First-principles data

## LiSn2I5 (lithium tin iodide) (C2, #5), under uniaxial strain of -1% in the [100] direction
HSE12s+SOC results
calculated band gap: 1.5 eV

## La5AgS8 (lanthanum silver sulfide) (F-43m, #216)
HISS results
calculated band gap: 3.5 eV

## InAl4As4Sb (I-4m2, #119)
HISS results
calculated band gap: 2.0 eV

## Ga3Al2N2As3 (I-4m2, #119)
HSEsol results
calculated band gap: 0.0 eV

## Zr2FeHg intermetallic (P4/mmm, #123)
PBEsol+SOC results
calculated band gap: 0.0 eV

## MgZnO2 (magnesium zinc oxide) (I4_1/amd, #141), under uniaxial strain of -0.8% in the [001] direction
HSE12s results
calculated band gap: 4.2 eV
observed: Mg0.5Zn0.5O (alloy): band gap 4.5 eV (film, metastable solid solution)

## cubic sodium sulfide
HSE06 results
calculated band gap: 3.6 eV

## MgZnPbSnS4 (P2/m, #10), under uniaxial strain of +2.4% in the [010] direction
SCAN0 results
calculated band gap: 1.3 eV

## Cd3HgZn3Se7 (cadmium mercury zinc selenide) (R3m, #160)
rev-vdW-DF2 results
remark: doubtful: the gap is so narrow that the bands may be crossed or inverted
calculated band gap: 0.0 eV

## CuGaTeSe (Cc, #9)
r2SCAN results
calculated band gap: 0.6 eV
observed: CuGaTeSe (I-42d): band gap 1.4 eV (film, optical transmittance and reflectance)

## In6P3BiSb2 (P3m1, #156)
HSE06 results
calculated band gap: 0.0 eV

## germanium ditelluride (P2_1/c, #14), at 1.5 GPa
LDA results
calculated band gap: 0.0 eV
observed: GeTe2 (phase not stated): optical gap 0.82 eV (film, annealed at 100 °C, partly crystallised, Tauc plot)

## Cr2Co intermetallic (Fd-3m, #227), -1.5% (111) biaxial strain
HSE06 results
calculated band gap: 0.0 eV

## Ti2Pd2NiCuZn2 (P-4m2)
PBEsol results
calculated band gap: 0.0 eV

## Ga3N2Sb (Cm, #8)
MGGAC results
calculated band gap: 0.0 eV

## NaBaAs (F-43m)
HSE06 results
calculated band gap: 1.6 eV

## IrSbP (P2_1/c, #14), +3% (001) biaxial strain, out-of-plane dimension fixed
r²SCAN+SOC results
calculated band gap: 0.8 eV

## Pb2CdSn3S6 (lead cadmium tin sulfide) (C2/m, #12)
ωB97X results
remark: doubtful
calculated band gap: 5.1 eV

## MgZnGe2P4 (I-4, #82), lattice fixed to that of MgCdGe2P4
HSE06 results
calculated band gap: 1.8 eV

## ScKSe2 (R3m)
r2SCAN results
calculated band gap: 1.9 eV

## B7NAs6 (R3, #146)
evGW0@PBEsol results
calculated band gap: 2.2 eV

## SrIn2P2 (strontium indium phosphide) (P6_3/mmc, #194)
DD-RSH-CAM+SOC results
calculated band gap: 0.9 eV

## Ag4SrAs2 (R-3m)
HISS results
calculated band gap: 0.0 eV

## LiAgSe (F-43m), on the lattice of LiAgTe
SCAN0 results
calculated band gap: 1.5 eV

## Co6ZnGaSi4 (cobalt zinc gallium silicide) (P6/mmm, #191)
r2SCAN results
calculated band gap: 0.0 eV

## zinc-blende BP (F-43m), -3% biaxial strain in the (110) plane, other dimensions held
HSE06 results
calculated band gap: 1.6 eV
observed: unstrained BP (F-43m): band gap 2.0 eV (298 K)

## Cd3HgSe3Te (P3m1)
HSE06 results
calculated band gap: 0.5 eV

## Ga6AlSb7 (R3m)
RS-DDH results
calculated band gap: 0.5 eV

## Nb8Au intermetallic (I4/mmm, #139)
optB86b-vdW results
calculated band gap: 0.0 eV

## silicon carbide (P4_2/mnm, #136), -1.6% (001) biaxial strain
HSE06 results
calculated band gap: 3.0 eV
observed: unstrained SiC (3C): band gap 2.3 eV (indirect; same value listed for 0 K and room temperature)

## SrAuSb (strontium gold antimonide) (Amm2, #38)
HSE06 results
calculated band gap: 0.0 eV

## SnGe5Si2 (P3m1)
SCAN results
calculated band gap: 0.0 eV